First-principles data

Calculations on monoclinic Sn2Si3Ge5C10 [C2] with HSE yield a calculated band gap of 2.1 eV.
When bulk SiO2 (phase not stated) is measured, the band gap is 9.0 eV (300 K). With HSE, we obtain for a (001)-oriented alpha-cristobalite SiO2 surface (film 6.9 angstroms in thickness) a calculated band gap of 5.3 eV.
With GLLB-SC, we obtain for a two-dimensional structure of monoclinic ordered Bi2Se1.5Te1.5 [P2/m] (1L) a calculated band gap of 1.8 eV.
Experimentally, YNbO4 (C2/c) has a band gap of 4.4 eV (transmittance). Calculations on monoclinic YNbO4 [P2/c] with HSE06@PBE yield a calculated band gap of 5.5 eV.
Calculations on orthorhombic IrPtGeSi [Pmc21] with GGA-PBE yield a calculated band gap of 0.0 eV.
With GLLB-SC, we obtain for monoclinic ordered Sc0.5Al0.5N [C2/m] a calculated band gap of 2.5 eV.
Calculations on the (11-20) surface of HfSiC2 [P3m1] (8.3 Å film) with HSE06@PBE yield a calculated band gap of 2.0 eV.
With r²SCAN0, we obtain for tetragonal ordered InAs0.5P0.5 [P-4m2] a calculated band gap of 2.1 eV.
With PW91, we obtain for a (001)-oriented tetragonal PdNiGe surface [P4/nmm] (film 18.6 angstroms in thickness) a calculated band gap of 0.0 eV.
With DFT-LDA, we obtain for a (110)-oriented orthorhombic TiGeSi surface [F222] (film 4.2 angstroms in thickness) a calculated band gap of 0.0 eV.
With GGA-PBE, we obtain for the (100) surface of rutile MoO2 [P42/mnm] (4.6 Å film) a calculated band gap of 0.0 eV.
With PBE+D3(BJ), we obtain for cubic KRb3Na4Te4 [P-43m] a calculated band gap of 2.0 eV.
With HSE, we obtain for vacancy-ordered double perovskite Rb2TiCl6 [Fm-3m] a calculated band gap of 3.5 eV.
Calculations on Y2PN [P4/mmm] with WC yield a calculated band gap of 0.0 eV.
With HSE03, we obtain for a two-dimensional structure of rhombohedral Sb2Se2Te [R3m] (3-layer-thick film) a calculated band gap of 0.2 eV.
With HSEsol, we obtain for tetragonal Ga2AlAs3 [I-4m2] (remark: doubtful: the result may owe much to the strain of another method's geometry) a calculated band gap of 1.3 eV.
With GGA-PBEsol, we obtain for orthorhombic ordered Hf0.25Zr0.75Se2 [C222] a calculated band gap of 0.0 eV.
Experimentally, GeO2 (rutile, P42/mnm) has an optical gap of 5.35 eV (direct-allowed transition). With GGA-PBEsol, we obtain for β-quartz GeO2 a calculated band gap of 3.0 eV.
Calculations on a (001)-oriented PbCl2-type BaI2 surface (film 15.9 angstroms in thickness) with r²SCAN yield a calculated band gap of 4.2 eV.
With HSE, we obtain for a two-dimensional structure of trigonal ordered In0.5Ga0.5S [P3m1] (2-layer-thick film) a calculated band gap of 2.4 eV.
Experimentally, bulk HgSe (F-43m) has a band gap of 0.0 eV (zero-gap material). Calculations on the (110) face of tiemannite (HgSe) (film 4.3 angstroms in thickness) with rSCAN yield a calculated band gap of 1.4 eV.
When bulk NbS2 (P63/mmc) is measured, the band gap is 0 eV (a metal, no gap). Calculations on a two-dimensional structure of hexagonal NbS2 [P63/mmc] (2-layer-thick film) with GGA-PBEsol yield a calculated band gap of 0.0 eV.
With PBE+rVV10L, we obtain for a (100)-oriented monoclinic RuNiGe2 surface [P21] (film 4.8 angstroms in thickness) a calculated band gap of 0.0 eV.
In experiments on GeS2 (amorphous), the optical gap is 3.07 eV (298 K, Tauc gap). With HSE, we obtain for trigonal GeS2 [P3221] a calculated band gap of 2.7 eV.
Calculations on a (001)-oriented tetragonal ordered Zr0.2Ti0.8N surface [I4/m] (film 8.7 angstroms in thickness) with GGA-PBEsol yield a calculated band gap of 0.0 eV.
Calculations on a (010)-oriented rhombohedral AgAl3 surface [R-3m] (film 7.2 angstroms in thickness) with vdW-DF-C09 yield a calculated band gap of 0.0 eV.
With GGA-PBE, we obtain for orthorhombic IrPtAg2 [Pmm2] a calculated band gap of 0.0 eV.
Calculations on tetragonal Li2ClF [P4/mmm] with GW (G0W0 from PBE) yield a calculated band gap of 9.7 eV.
Calculations on RbSb2S4 [P-1] with HSE06@PBE yield a calculated band gap of 2.1 eV.
Calculations on tetragonal SnCuS2 [P4mm] with DFT-LDA yield a calculated band gap of 0.0 eV.
Calculations on a sheet of WMoTe4 [Pmma] (1 layer) with HSE06@PBE yield a calculated band gap of 1.6 eV.
When InTe (P63/mmc) is measured, the band gap is 1.8 eV (film, 2 layers, scanning tunnelling spectroscopy). Calculations on a two-dimensional structure of rhombohedral InTe [R3m] (2-layer-thick film) with HSE06@PBE yield a calculated band gap of 1.5 eV.